According to WC, tetragonal NbNO [I41md] has an atomic volume of 13.1 Å³/atom. In experiments on NbNO (P21/c), the volume is 10.65 Å³/atom (diffraction).
At the SevenNet-l3i5 (machine-learned potential) level, Ba2RuNbO6 [P4/mmm] shows an atomic volume of 13.9 Å³/atom.
According to DFT (PBEsol), rhombohedral hafnium chromium carbide HfCr4C5 [R-3m] has an atomic volume of 9.0 Å³/atom.
According to DFT (PBEsol), monoclinic calcium vanadium oxide CaV2O6 [C2/m] (+1% uniaxial strain along [001]) has an atomic volume of 14.7 Å³/atom.